Calculated properties

- cubic cadmium fluoride: LDA volume 12.3 Å³ per atom [experiment: volume = 13.03 Å³/atom (diffraction)]
- Y$_5$Sb$_3$ (P6$_3$/mcm, #193), -1% uniaxial strain along [1-100]: PBEsol density of states within about 0.4 eV of the Fermi level 0.760 states/eV per atom, energy relative to the unstrained cell 1.012 meV/atom, uniaxial stress, positive in tension -1.156 GPa
- zinc-blende InSb (F-43m), -2% biaxial strain in the (111) plane: PET-OMat-S (machine-learned potential) volume 35.5 Å³ per atom [experiment: unstrained InSb (F-43m): volume = 34.12 Å³/atom (diffraction)]
- Ba$_2$SnPbO$_6$ (P4/mmm, #123), at 2.5 GPa: PBEsol lattice constant a 4.186 Å, lattice constant c 8.382 Å, density 7.876 g/cm³, mean distance to the nearest neighbour 2.241 Å, shortest distance from Ba to its first shell of neighbours 2.929 Å, longest distance from Ba to its first shell of neighbours 2.995 Å
- high cristobalite (silica), +1% biaxial strain in the (110) plane: PBE volume 17.5 Å³ per atom [experiment: unstrained SiO2 (Fd-3m): volume = 15.04 Å³/atom (diffraction)]
- PtSi (P213): PET-OMat-S (machine-learned potential) volume 15.4 Å³ per atom [experiment: PtSi (Pnma): volume = 14.95 Å³/atom (diffraction)]
- Sc2InAlN4 (Cm): PBE volume 11.1 Å³ per atom
- VIrSn (P2$_1$/c, #14): PBE volume 16.6 Å³ per atom
- B-Ta2O5 (C2/c), at 6 GPa: HSE06@PBE calculated smallest direct gap 5.322 eV [experiment: Ta2O5 (Amm2) at ambient pressure: band gap = 4.0 eV (powder, diffuse reflectance)]
- ScCl$_3$ (scandium chloride), isolated sheet: r2SCAN (remark: doubtful) hole mass (harmonic mean over directions) 1.316 m_e
- FeCoB$_2$ (Pmn2$_1$, #31): PET-OMat-S (machine-learned potential) lowest optical phonon at the zone centre (negative if imaginary) 188.2 cm⁻¹
- ZnSnH$_6$ (Imma, #74): HSE06@PBE calculated band gap 0.86 eV
- Ba$_3$Ti$_2$O$_7$ (Fmm2, #42), +1% biaxial strain in the (001) plane: PET-MAD-S 1.6 (machine-learned potential) energy relative to the unstrained cell 2.246 meV/atom, mean in-plane stress, positive in tension 2.446 GPa
- CoNiSi4 (C2/m), -0.75% biaxial strain in the (001) plane: PBEsol volume 12.5 Å³ per atom
- GeTaCSn (Pmm2, #25), at 4.5 GPa: PBEsol volume 18.5 Å³ per atom
- ZrN (zirconium nitride) (P6$_3$/mmc, #194), +0.5% uniaxial strain along [0001]: PBEsol lattice constant a 3.160 Å, lattice constant c 5.464 Å, density 7.396 g/cm³, mean distance to the nearest neighbour 2.279 Å, shortest distance from N to its first shell of neighbours 2.279 Å, longest distance from N to its first shell of neighbours 2.279 Å [experiment: unstrained ZrN (B1, Fm-3m): density = 7.3 g/cm³ (X-ray)]
- Ca2H3AsO6 (P-62m): r2SCAN mean electron effective mass 0.58 electron masses
- RuVO$_4$ (Cmmm, #65): PBEsol formation energy -1.80 eV per atom
- AuB$_3$As$_3$ (Pm, #6): PET-MAD-S 1.6 (machine-learned potential) volume 18.4 Å³ per atom
- GaY$_3$N$_4$ (P$\bar{4}$3m, #215): GW (G0W0@PBEsol) calculated smallest direct gap 1.160 eV
- InGaPAs (P3m1, #156): HSE03 calculated smallest direct gap 0.492 eV
- Mg$_3$ZnO$_4$ (Imm2, #44), +1% uniaxial strain along [100]: PBEsol mean electron effective mass 0.30 electron masses
- KNaAl$_2$Te$_4$ (I422, #97): rev-vdW-DF2 volume 30.3 Å³ per atom
- Hf$_2$Ti$_2$AlN$_5$ (Imm2, #44): MACE-MPA-0 (machine-learned potential) (remark: without LO-TO splitting) highest zone-center phonon frequency 564 cm⁻¹
- MnIn$_2$TiO$_6$ (P$\bar{6}$m2, #187), -1% uniaxial strain along [11-20]: revPBE calculated band gap 0.00 eV
- Li2PbMgP2O8 (P-3): SevenNet-0 (machine-learned potential) volume 11.2 Å³ per atom
- In7AlAs8 (Pmm2), +1.5% biaxial strain in the (001) plane: r2SCAN longest distance from As to its first shell of neighbours 2.670 Å, strain normal to the (001) plane -1.634 %
- TiTa2Nb5C4 (P3m1): PBE density of states within about 0.4 eV of the Fermi level 0.514 states/eV per atom
- W$_4$Se$_7$S (Cm, #8): PBE+D3(BJ) volume 19.6 Å³ per atom
- Sn$_5$Se$_2$Te$_3$ (R$\bar{3}$m, #166), +1.2% uniaxial strain along [0001]: LDA energy relative to the unstrained cell 0.559 meV/atom, uniaxial stress, positive in tension 0.518 GPa
- GaN (gallium nitride), -2% biaxial strain in the (0001) plane: r2SCAN calculated band gap 2.42 eV [experiment: unstrained GaN (wurtzite, P63mc): band gap = 3.4 eV (optical)]
- Zn$_4$S$_3$Te (P3m1, #156): PBEsol+D3 formation energy -0.71 eV per atom